Calculated properties

## barium ruthenium vanadium oxide BaRuV2O8 (#164), (10-10) surface plane, t_film = 9.5 Å
HISS results
largest local spin magnetic moment μ_spin: 0.923 Bohr magnetons

## VPt2SSe5 (#8), nanosheet, N = 2 layers
MVS results
largest local spin magnetic moment μ_spin: 1.293 Bohr magnetons

## lead iron tin oxide PbFe2SnO6 (#31), (110) surface plane, t_film = 8.9 Å
hybrid DFT (HSE06) results
remark: not the ground state
largest local spin magnetic moment μ_spin: 4.075 Bohr magnetons

## MnGeO3 (C2/c)
r2SCAN+rVV10 results
remark: not the ground state
largest local spin magnetic moment μ_spin: 4.373 Bohr magnetons
experimental value: ordered moment = 4.29 μB (for Mn, 4 K, neutron powder diffraction)

## ilmenite nickel titanium trioxide
TM results
remark: not the ground state
largest local spin magnetic moment μ_spin: 1.595 Bohr magnetons
experimental value: ordered moment = 2.3 μB (for Ni, neutron diffraction)

## molybdic anhydride-II, ruthenium at the molybdenum position, 1 in every 8 substituted
r2SCAN+rVV10 results
remark: doubtful
largest local spin magnetic moment μ_spin: 0.798 Bohr magnetons

## sodium vanadium bromide Na3VBr6 (#5)
r2SCAN+D3(BJ) results
largest local spin magnetic moment μ_spin: 1.926 Bohr magnetons

## intermetallic SrMnSn (#129), neutral missing strontium atom, simulation box of 24 atoms
DFT (PBEsol) results
largest local spin magnetic moment μ_spin: 3.726 Bohr magnetons

## Ti2Fe2IrRhAl2 (#115), neutral iridium-on-aluminum antisite, simulation box of 32 atoms
DFT (PBEsol) results
largest local spin magnetic moment μ_spin: 0.520 Bohr magnetons

## Cs2UBr6 (Fm-3m), (111) surface, 19.1 Å film
hybrid DFT (HSE06) results
largest local spin magnetic moment μ_spin: 2.045 Bohr magnetons

## KH4MnO2Cl3 (P-1)
DFT (PBEsol) results
largest local spin magnetic moment μ_spin: 4.271 Bohr magnetons

## copper iron aluminum oxide Cu2FeAlO4 (#164), (11-20) surface plane, t_film = 7.0 Å
r2SCAN+rVV10 results
largest local spin magnetic moment μ_spin: 3.999 Bohr magnetons

## magnesium chromium oxide Mg2Cr2O7 (#12), (110) surface plane, t_film = 4.9 Å
hybrid DFT (HSE06) results
largest local spin magnetic moment μ_spin: 1.106 Bohr magnetons

## intermetallic Mn7Co (#225), gallium at the cobalt position, 1 in every 4 substituted
DFT (r2SCAN) results
remark: doubtful
largest local spin magnetic moment μ_spin: 2.628 Bohr magnetons

## silicon(IV) oxide (SiO2) (#182), rhenium at the silicon position, x_Re = 25%
WC results
remark: doubtful: differences from other cells or methods may come from unequal k-meshes, smearings or other settings
largest local spin magnetic moment μ_spin: 0.397 Bohr magnetons

## sodium lithium ruthenium oxide Na3Li2RuO4 (#5)
HSE03 results
largest local spin magnetic moment μ_spin: 2.325 Bohr magnetons